crystal  symmetry  method  remark  calculated VBM–CBM gap [eV]  experimental value
SrNi(CN)$_{4}$·5H$_{2}$O  C2/m  hybrid DFT (HSE06)  -  3.77  -
PtC$_{4}$O$_{2}$N$_{2}$H$_{10}$Cl$_{2}$  P$\bar{1}$  hybrid DFT (HSE06)  -  4.28  -
Rb3NaAg2As2  Pm  r2SCAN+rVV10  -  1.19  -
Sc$_{4}$Ru$_{3}$Al  R$\bar{3}$m  DFT (r2SCAN)  -  0.00  -
NaLi$_{2}$AsS$_{4}$  I$\bar{4}$2m  hybrid DFT (HSE06)  -  3.03  -
MgRhIrSi  F$\bar{4}$3m  DFT (r2SCAN)  -  0.00  -
GaAl$_{2}$P$_{3}$  Cc  hybrid DFT (HSE06)  -  2.29  -
TiTeO$_{3}$F$_{2}$  P2$_{1}$/m  hybrid DFT (HSE06)  -  4.42  -
La$_{3}$BiSe$_{6}$  Cmc2$_{1}$  hybrid DFT (HSE06)  -  2.03  -
ordered GeSe$_{0.5}$S$_{0.5}$  P2$_{1}$/m  hybrid DFT (HSE06)  -  1.54  GeSe0.5S0.5 (alloy, Pnma): band gap = 1.28 eV (optical absorption)
orthorhombic Cl5K2Pr  Pnma  hybrid DFT (HSE06)  4f levels left out  6.07  -
KCaDyCl$_{6}$  P$\bar{3}$1c  hybrid DFT (HSE06)  4f levels left out  6.81  -